First-principles data

| Formula | Space group | System | lab value | Theory | B$_{0}$ [GPa] |
|---|---|---|---|---|---|
| CdZnS$_{2}$ (cadmium zinc sulfide) | P3m1 | - | - | PBEsol | 67 |
| C15 Au$_{2}$Na | - | - | - | LDA | 95 |
| Ti$_{4}$CoNi$_{3}$Si$_{4}$ (titanium cobalt nickel silicide) | Pm | - | - | MACE-MPA-0 (machine-learned potential) | 168 |
| SiSn | P6$_{3}$mc | - | - | LDA | 66 |
| TaNbP2 | Imm2 | - | - | MACE-MPA-0 (machine-learned potential) | 207 |
| Al$_{4}$CdAs$_{4}$S | R3m | - | - | PET-OMat-S (machine-learned potential) | 63 |
| PdAuIn4Sb4 | C222 | - | - | MACE-MPA-0 (machine-learned potential) | 49 |
| wurtzite InSb | - | - | InSb (zincblende, F-43m): bulk modulus 47 GPa | PBEsol | 44 |
| In-Al compound InAl$_{2}$ | P-3m1 | - | - | PBE | 52 |
| Ga$_{4}$As$_{3}$P | P-43m | - | - | SevenNet-0 (machine-learned potential) | 64 |
| Al$_{2}$TeSe | R3m | - | - | PET-MAD-S 1.6+D3(BJ) (machine-learned potential) | 26 |
| B1 LaTe | - | - | bulk modulus 60.6 GPa | PBEsol | 62 |
| LaSc$_{2}$FeO$_{6}$ (lanthanum scandium iron oxide) | R3 | - | - | PET-OMat-S (machine-learned potential) | 145 |
| LiInTe$_{2}$ (lithium indium telluride) | P3m1 | - | - | MACE-MPA-0 (machine-learned potential) | 21 |
| Ca$_{2}$ScTaO$_{6}$ (calcium scandium tantalum oxide) | Pmm2 | - | - | MACE-MPA-0 (machine-learned potential) | 103 |
| Fe | Fm-3m | - | Fe (body-centered cubic, Im-3m): bulk modulus 166.4 GPa (ultrasonic) | EAM (force field) | 101 |
| lonsdaleite (C) | P6$_{3}$/mmc | - | C (diamond, Fd-3m): bulk modulus 450 GPa | r2SCAN | 451 |
| AlNbO$_{4}$ (aluminum niobium oxide) | I-4m2 | in the ScNbO$_{4}$ lattice | - | PBEsol | 104 |
| HfNbC$_{2}$ (hafnium niobium carbide) | P4/mmm | - | - | PET-MAD-S 1.6 (machine-learned potential) | 252 |
| L12 Fe3Pt | Pm-3m | - | - | PBEsol | 192 |
| NbTiN2 | P3m1 | - | - | PET-OMat-S (machine-learned potential) | 209 |
| InScO$_{3}$ (indium scandium oxide) | P3m1 | - | - | PBE+D3(BJ) | 105 |
| Pt-Ni-Zn compound PtNi$_{4}$Zn$_{5}$ | C2/m | - | - | PET-OMat-S (machine-learned potential) | 152 |
| B2 PdCu | Pm-3m | - | - | PET-OMAD-S (machine-learned potential) | 168 |